Task: estimate the PET-MAD, on structures that it relaxed and DFT didn't result for the (010) face of TiHfBC (Cmcm) (remark: on the Ti side of (010), N next to Ti, H to B and Ti).
Answer: energy barrier for NH₃(ads) dissociation from a machine learning force field (MLFF), with structures optimised by the same model 0.70 eV, ETS for NH₃ dissociation (relaxed and evaluated with an ML potential) -0.44 eV and E_ads(dissociated NH₃, adjacent fragments, MLIP//MLIP) -2.17 eV

Task: estimate the revTPSS result for PtW₂Ta₂ (P4/nmm).
Answer: formation energy -0.27 eV/atom

Q: What does r²SCAN give for the (101̄1) face of Ir₁₂Co₁₂Mn₂B (P3)?
A: The surface energy γ is 2.35 J/m2.

Task: estimate the r2SCAN+rVV10 result for Bi₁₅Te₂₂ (Cm).
Answer: modulus of rigidity 7 GPa and Young's modulus of elasticity 18 GPa

Q: What does r²SCAN give for the (112̄1) face of La₂Ca₉O₁₂ (P3̄m1) (remark: may be polar)?
A: The surface energy γ is 1.16 J/m2.

Q: What does HSE give for Al₈Sb₂Te₉ (P2₁)?
A: The calculated VBM–CBM gap is 1.85 eV.

Q: What does r²SCAN give for ZnBeRb₂P₂ (Pmma)?
A: The calculated VBM–CBM gap is 0.88 eV.

Q: What does r2SCAN+U+rVV10 give for the (011) surface of CuCr2O6(OH)2 (P21/c)?
A: The ionization potential is 8.50 eV.

Task: estimate the HSE result for cubic perovskite SrGeO₃.
Answer: calculated minimum direct band gap 2.73 eV and calculated E_gap with SO coupling 2.01 eV
In the lab, it shows a smallest direct gap of 3.5 eV (cubic perovskite) and a band gap of 2.7 eV (cubic perovskite).

Q: What does r²SCAN give for GaInCs₂F₆ (Fm3̄m)?
A: The weighted surface energy of the Wulff shape is 0.16 J/m2, the surface area fraction of the dominant form on the equilibrium crystal shape is 100 %, the particle flatness (Wulff model) is 1 and the degree of elongation of the equilibrium particle shape is 1.

Task: estimate the r²SCAN result for the (110) face of AgK₂SbO₄ (P4/mmm).
Answer: surface energy γ 0.71 J/m2

Task: estimate the HSE result for Al₄GaSc₄La₆BO₂₄ (I4̄c2).
Answer: calculated minimum direct band gap 4.74 eV, calculated E_gap with SO coupling 4.72 eV, crystal density 5.22 g/cm³ and signed distance to the hull of all other phases (positive above) 51 meV per atom

Task: estimate the HSE result for Mo₆Mg₅O₁₅ (I4̄m2).
Answer: calculated VBM–CBM gap 0.56 eV

Task: estimate the HSE result for Al3BC (P63cm).
Answer: Heyd–Scuseria–Ernzerhof (HSE06) bulk modulus B 154 GPa, elastic shear modulus μ at the HSE06 level 139 GPa and elastic modulus E at the HSE06 level 320 GPa

Task: estimate the r2SCAN+U+rVV10 result for Cr₁₈Si₅O₃₃(CH₃)₅(BO₃) (P3).
Answer: crystal density 3.43 g/cm³ and signed distance to the hull of all other phases (positive above) 43 meV per atom

Q: What does RPBE give for the (001) face of InHg₅Ca₂ (Amm2) (remark: relaxed again to a volume 14% larger than its try's)?
A: The RPBE adsorption energy of O is -0.14 eV, the CO adsorption energy (RPBE) is -0.34 eV and the E_ads(O) − E_ads(CO) (RPBE) is 0.20 eV.

Q: What does HSE give for ZrHfSe₄ (Pmc2₁)?
A: The calculated VBM–CBM gap is 1.09 eV.

Q: What does r²SCAN give for Ru₃Cr (P6₃/mmc)?
A: The modulus of rigidity is 147 GPa and the Young's modulus of elasticity is 368 GPa.

Q: What does r²SCAN give for Hf6Rh7As3Te4 (R3)?
A: The mean atomic volume is 20.5 Å³/atom.

Task: estimate the r²SCAN result for the (0001) surface of Na4Bi3TaO12 (R-3).
Answer: ionization potential 5.86 eV

Task: estimate the r²SCAN result for V₇LiO₁₆ (Pm).
Answer: formation energy -2.55 eV/atom

Q: What does HSE give for Zn₂MgO₃ (P6₃mc)?
A: The calculated minimum direct band gap is 3.14 eV.
When Zn2MgO3 (alloy, P63mc) is measured, the band gap is 3.99 eV (film, optical transmission).

Q: What does r²SCAN give for ZnTaCN (P3m1)?
A: The net magnetization is 0.00 μ_B/atom.

Task: estimate the r²SCAN result for Pd₄Si (Cmmm).
Answer: mean atomic volume 15.2 Å³/atom

Task: estimate the r2SCAN+rVV10 result for SnIn₂CdAs₄ (I4̄2m).
Answer: net magnetization 0.00 μ_B/atom

Task: estimate the r²SCAN result for Ge₇As₅ (C2/m).
Answer: net magnetization 0.00 μ_B/atom

Q: What does r²SCAN give for Hf₂N₂Po (Immm) (remark: with spin-orbit coupling)?
A: The signed distance to the hull of all other phases (positive above) is 64 meV per atom.

Q: What does r²SCAN give for Sm5Ag11In4 (I4/m)?
A: The formation energy is -0.38 eV/atom.

Q: What does r2SCAN+rVV10 give for Mg₇Ba₆F₂₆ (Immm)?
A: The mean atomic volume is 13.4 Å³/atom.

Task: estimate the r2SCAN+rVV10 result for InRbAs (P2₁/c).
Answer: modulus of rigidity 11 GPa and Young's modulus of elasticity 28 GPa

Q: What does r²SCAN give for Al₈Ag₆₃Re (I4/mmm)?
A: The modulus of rigidity is 28 GPa and the Young's modulus of elasticity is 78 GPa.

Q: What does HSE give for BeMgF₄ (Cmcm)?
A: The calculated minimum direct band gap is 9.66 eV.